Computed values

formula, space group, case, method, remark, result, observed
C49 Si2Zr, -, uniaxial strain ε = +1.5% along [100], LDA, -, theoretical bandgap 0.00 eV, "unstrained Si2Zr (Cmcm): band gap = 0 eV (metallic, no gap)"
AuCuIn2Se4, "I-4, no. 82", -, HISS+SOC, -, electron effective mass m* 0.08 mₑ, -
B5InP6, "R3, no. 146", -, PET-OMat-S (machine-learned potential), -, volume per atom 13.7 Å³/atom, -
AsNbSb2Ta2, "Amm2, no. 38", -, r²SCAN, -, volume per atom 19.9 Å³/atom, -
PtSSe3Ti, "Pm, no. 6", -, HSE06+D3(BJ), -, formation energy -0.88 eV/atom, -
Ga5N4As, Imm2, -, LDA, -, electronic density of states near the Fermi level (within about 0.2 eV) 0.063 states/eV per atom, -
CdPbSTe, "R3m, no. 160", -, PET-OMAD-S (machine-learned potential), -, elastic constant C44 11.36 GPa; Poisson's ratio from the Hill-averaged bulk and shear moduli 0.358; longitudinal wave velocity of the polycrystalline aggregate 2.123 km/s; aggregate shear-wave velocity VS 0.997 km/s; Debye temperature from elastic wave velocities 105.3 K, -
α-NbPd3, -, -1.5% (110) biaxial strain, WC, -, electronic density of states near the Fermi level (within about 0.2 eV) 0.474 states/eV per atom; mean magnitude of the group velocity on the Fermi surface 4.520 10⁵ m/s, -
S2Se4W2Zr, "P-3m1, no. 164", -, optB88-vdW, -, compression modulus 40 GPa, -
In2S3, R-3c, +1.5% shear strain between [0001] and [1-100], HSE, -, wavenumber of the lowest-lying optical phonon at the Brillouin zone centre (negative if imaginary) 63.76 1/cm, -
BiHgOTe, "Cmme, no. 67", at p = 1.5 GPa, r²SCAN, without LO-TO splitting, highest-frequency Γ mode without LO–TO splitting 364 1/cm, -
TlO3Br, R3m, -, HSE06+BSE, -, binding energy of the first direct exciton 0.962 eV; excitation energy of the lowest-lying bright excitonic state 4.370 eV; n at 589 nm including e–h interaction 2.146, -
AsIn3P2, "P-3m1, no. 164", uniaxial strain ε = +0.5% along [0001], GGA-PBEsol, -, "electronic density of states near the Fermi level (within about 0.2 eV) 0.472 states/eV per atom; isotropically averaged Drude plasma energy 6.238 eV; basal-plane Drude plasma energy ħω_p 6.246 eV; bare c-axis plasma frequency ωp,c 6.221 eV; product of resistivity and electron mean free path, averaged over directions 10.75 10⁻¹⁶ Ω m²; product of resistivity and electron mean free path in the ab plane 10.89 10⁻¹⁶ Ω m²", -
Ga2Te5, I4/m, +1.2% biaxial strain in the (001) plane, PET-MAD-S 1.6 (machine-learned potential), -, "lattice thermal conductivity at 300 K, averaged over x, y and z 2.535 W/m-K; in-plane (⊥ c) lattice thermal conductivity at 300 K 2.143 W/m-K; lattice thermal conductivity κL along c at 300 K 3.320 W/m-K; isotropic average of the lattice thermal conductivity tensor at 300 K in the absence of isotopic disorder 2.580 W/m-K", -
BNi2, "I4/mcm, no. 140", uniaxial strain ε = +2.4% along [001], r²SCAN, without LO-TO splitting, highest-frequency Γ mode without LO–TO splitting 494 1/cm, -
CNbSiW, "Pmm2, no. 25", at the lattice parameters of WMoCSi, r²SCAN+SOC, -, electronic density of states near the Fermi level (within about 0.2 eV) 0.540 states/eV per atom; mean magnitude of the group velocity on the Fermi surface 3.620 10⁵ m/s, -
BiBr6Li2Tl, "R-3, no. 148", -, GGA-PBEsol, -, theoretical minimum vertical band gap 2.721 eV, -
Ag2GaInSeTe3, "P1, no. 1", at p = 6 GPa, PET-OMat-S (machine-learned potential), without LO-TO splitting, highest-frequency Γ mode without LO–TO splitting 251 1/cm, -
CSi2Sn5, "P3m1, no. 156", at p = 8 GPa, r²SCAN, -, cell length a 4.005 angstrom; unit-cell parameter c 13.55 angstrom; density ρ 5.839 g/cc; average distance from each atom to its closest neighbor 2.342 angstrom; min. C–1NN distance 1.871 angstrom; maximum distance from C to its first-shell neighbors 1.871 angstrom, -
AlIrTiW, "F-43m, no. 216", at the lattice parameters of NbIrTiAl, vdW-DF-C09, -, magnetic moment 0.00 μ_B/atom, -
GaInN2, "I-42d, no. 122", -0.5% (001) biaxial strain, HSE, -, theoretical minimum vertical band gap 1.552 eV, "In0.5Ga0.5N (alloy, wurtzite, P63mc): band gap = 1.75 eV (film, 295 K, optical absorption)"
hexagonal Si2W, "P6222, no. 180", -, evGW@r²SCAN, doubtful: the gap is so narrow that the bands may be crossed or inverted, theoretical bandgap 0.10 eV, "Si2W (hexagonal, P6222): band gap = 0.4 eV (film, thermal gap from intrinsic region above 800 K, metastable phase, sheet resistivity vs temperature)"
AgBaLaS3, "Cmcm, no. 63", +3% axial strain along [001] at fixed cross-section, HSE, -, wavenumber of the lowest-lying optical phonon at the Brillouin zone centre (negative if imaginary) 44.56 1/cm, -
GeNiZr, "P63mc, no. 186", -, GGA-PBEsol, -, "product of resistivity and electron mean free path in the ab plane 44.05 10⁻¹⁶ Ω m²; bulk resistivity × MFP, c direction 45.52 10⁻¹⁶ Ω m²; Poisson's ratio from the Hill-averaged bulk and shear moduli 0.258; longitudinal wave velocity of the polycrystalline aggregate 5.913 km/s; aggregate shear-wave velocity VS 3.379 km/s; Debye temperature from elastic wave velocities 448.2 K", -
BaCu2O2, "I41/amd, no. 141", +2.25% [001]/[100] shear strain, PBEsol+D3(BJ), -, theoretical minimum vertical band gap 1.292 eV, -
BaO6PbS, "P312, no. 149", at the lattice parameters of RaPbSO6, LDA, -, wavenumber of the lowest-lying optical phonon at the Brillouin zone centre (negative if imaginary) 80.32 1/cm, -
Ba2CuO3, "Immm, no. 71", +1.5% (001) biaxial strain, MACE-MPA-0 (machine-learned potential), -, energy difference ΔE with respect to the unstrained lattice 3.110 meV per atom; mean in-plane stress σ∥ (positive = tensile) 1.840 GPa, -
Cu2CdGeSSe3, Cm, -, BEEF-vdW, -, volume per atom 23.6 Å³/atom, -
Ni5Ta, "Cmmm, no. 65", -, GGA-PBEsol, without LO-TO splitting, highest-frequency Γ mode without LO–TO splitting 277 1/cm, -
SrNiSi3, Fmm2, -, optB86b-vdW, -, electronic density of states near the Fermi level (within about 0.4 eV) 0.315 states/eV per atom, -
AgCNS, "R3m, no. 160", uniaxial strain ε = +0.5% along [1-100], r²SCAN+SOC, -, volume per atom 22.7 Å³/atom, "unstrained AgCNS (C2/c): volume = 18.00 Å³/atom (293 K, diffraction)"
AlIn3P4, "I-42m, no. 121", -2.4% (100) biaxial strain, GGA-PBEsol, -, wavenumber of the lowest-lying optical phonon at the Brillouin zone centre (negative if imaginary) 68.48 1/cm, -